DFT results

optB88-vdW gives Ga2NP (P3m1) a mean density of states in a window of roughly ±0.2 eV centred on EF of 0.090 states/eV per atom. DFT (LDA) predicts that ordered Si0.5Ge0.25Sn0.25 (Pmm2) ((001) biaxial strain, ε = +2%) has a volume per atom of 23.9 A^3/atom. DFT-PBE gives ordered InP0.5As0.5 (P3m1) a lowest Γ-point phonon frequency excluding acoustic modes (imaginary reported as negative) of 44.63 cm⁻¹. DFT-PBE gives PtPdNi2Si4 (platinum palladium nickel silicide) (Pm) a minimum distance from Si to its nearest neighbors of 2.287 angstrom and a maximum first-shell bond length around silicon of 2.632 angstrom. PET-OMat-S (machine-learned potential) gives Li4NCl (R-3m) an elastic tensor component C44 of 25.26 GPa. DFT-PBEsol gives In3AlO6 (R3) a low-frequency dielectric constant of 12.9. PBE+D3(BJ) gives ReSeTe (P-3m1) (remark: doubtful) a cell length c of 13.40 angstrom. SevenNet-l3i5 (machine-learned potential) gives InGaO3 (indium gallium oxide) (R3c) (+1.6% uniaxial strain parallel to [11-20]) (remark: without LO-TO splitting) a highest-frequency Γ mode without LO–TO splitting of 599 cm⁻¹. PET-OMAD-S (machine-learned potential) gives defect chalcopyrite ZnGa2S4 (I-4) (+0.5% uniaxial strain along [100]) a volume per atom of 20.4 A^3/atom. DFT (LDA) gives MgZnGe2O6 (R3) an elastic tensor component C13 of 104.4 GPa, an elastic tensor component C33 of 296.6 GPa, an elastic tensor component C44 of 63.47 GPa, a Hill-averaged Poisson ratio of 0.305, a polycrystalline longitudinal sound velocity of 7.409 km s⁻¹ and a polycrystalline shear wave velocity of 3.926 km s⁻¹. DFT-PBE predicts that Nb2CO (P-6m2) (+1.5% shear, axes [11-20] and [1-100]) has a mean density of states in a window of roughly ±0.2 eV centred on EF of 0.120 states/eV per atom, a total energy per atom referenced to zero strain of 1.078 meV/atom and a τ_shear of 2.114 GPa. PBE+D3(BJ) predicts that SbNbTe4 (P-6m2) has a theoretical density of 7.321 g/cc, a ⟨dNN⟩ of 2.912 angstrom, a lattice parameter along the a axis of 3.711 angstrom, a cell length c of 13.79 angstrom and an average distance from the Te site to its 3 nearest neighbors of 2.912 angstrom. PET-OMat-S (machine-learned potential) gives NbSi2C3 (I-4m2) an elastic tensor component C44 of 38.34 GPa, a Hill-averaged Poisson ratio of 0.351, a polycrystalline longitudinal sound velocity of 7.959 km s⁻¹, a polycrystalline shear wave velocity of 3.815 km s⁻¹ and an elastic-constant Debye temperature TD of 561.2 K. DFT (LDA) predicts that ordered Ga0.25Al0.75Sb (P-4m2) has a volume per atom of 28.6 A^3/atom. Experimentally, unstrained FeF3 (R-3c) has a volume of 12.98 Å³/atom (diffraction). PET-OMat-S (machine-learned potential) gives rhombohedral FeF3 ((0001) biaxial strain, ε = +1.5%) a volume per atom of 14.0 A^3/atom. Experiment gives HfO2 (phase not stated) a density of 10.2 g/cm³. DFT-PBEsol predicts that rutile HfO2 has a theoretical density of 9.455 g/cc, a ⟨dNN⟩ of 2.075 angstrom, a lattice parameter along the a axis of 4.807 angstrom, a cell length c of 3.200 angstrom and a shortest distance between hafnium and a neighbouring atom of 2.075 angstrom.